DFT results

In$_3$GaSbAs$_3$ (Amm2), (100) biaxial strain, ε = +3.6% by GGA-PBEsol → energy relative to the unstrained cell 23.19 meV/atom, mean in-plane stress, positive in tension 3.467 GPa
HfSb2 (I4/mcm) by r²SCAN (remark: doubtful) → Drude plasma energy (along c) 1.520 eV, resistivity times mean free path, ρλ (along c) 88.60 10⁻¹⁶ Ω m²
Nb$_4$W$_3$Mo$_2$ (P$\bar{3}$m1) by LAK → density of states within about 0.2 eV of the Fermi level 0.526 states/eV per atom
CaFeRuGe2 (I-4m2) by HISS → density of states within about 0.2 eV of the Fermi level 0.245 states/eV per atom, spin polarisation near the Fermi level 19.86 %, largest spin moment on one atom 3.043 μB
LaYFe$_2$Ge$_2$Si$_4$ (Amm2), cell parameters taken from LaYRu$_2$Ge$_2$Si$_4$ by rev-vdW-DF2 → density of states within about 0.2 eV of the Fermi level 0.469 states/eV per atom
BaSrTi$_2$N$_4$ (I$\bar{4}$) by PBEsol+DMFT → largest lasting moment of a d shell in the paramagnet 0.029 μB, largest instantaneous moment of a d shell 1.377 μB
Ti3S5Se (Cm) by r2SCAN+D3(BJ) → lowest optical phonon at the zone centre (negative if imaginary) 80.45 cm⁻¹
Ca2CN2O (R-3m) by HSE → volume 14.1 Å³/atom
AlB$_4$N$_5$ (R3m), at 10 GPa by PET-OMAD-S (machine-learned potential) → mean lattice thermal conductivity at 300 K 194.1 W/(m K), lattice thermal conductivity across the c axis at 300 K 257.9 W/(m K), mean lattice thermal conductivity at 300 K with a single isotope of each element 233.0 W/(m K)
NaCeS$_2$ (R$\bar{3}$m) by HSE → largest spin moment on one atom 0.984 μB
BaTiNb$_2$O$_8$ (P$\bar{3}$m1) by r2SCAN+rVV10 → electron effective mass 1.22 m_e
CaIn3 (Fm-3m) by GGA-PBEsol → formation energy -0.25 eV/atom
BeZn4Te5 (R3m) by r2SCAN+D3(BJ)-ATM → hole mass (harmonic mean over directions) 0.262 m_e
Sc$_2$Ti$_2$BiSb (I4mm) by TM → volume 21.1 Å³/atom
HfPdCuGe$_2$ (I$\bar{4}$m2) by BEEF-vdW → density of states within about 0.2 eV of the Fermi level 0.287 states/eV per atom
Ta$_4$Cr (R$\bar{3}$m) by HSE → formation energy 0.23 eV/atom
Y$_2$CuNi (P4/mmm) by r²SCAN → resistivity at 300 K 19.5 μΩ cm
Y$_3$Sb$_2$Te (P$\bar{3}$m1) by r²SCAN → formation energy -1.51 eV/atom
tungsten diphosphide (C2/m), -3% [100] uniaxial strain by SG4 → density of states within about 0.2 eV of the Fermi level 0.261 states/eV per atom, energy relative to the unstrained cell 17.92 meV/atom, uniaxial stress, positive in tension -13.53 GPa
iridarsenite (iridium diarsenide) by GGA-PBEsol → volume 17.4 Å³/atom [measured: volume = 17.34 Å³/atom (diffraction)]
MgHfSiO$_5$ (Cc), at 8 GPa by GGA-PBEsol → calculated band gap 4.50 eV
CsErS$_2$ (R$\bar{3}$m), (0001) biaxial strain, ε = -2.4% by GGA-PBEsol (remark: without LO-TO splitting) → highest zone-center phonon 270 cm-1
NiAu$_2$Si (I$\bar{4}$m2) by GGA-PBEsol → volume 14.4 Å³/atom
Ge$_4$S$_5$Se$_3$ (Pm) by vdW-DF-C09 (remark: doubtful: it includes the strain energy of another functional's geometry) → formation energy -0.32 eV/atom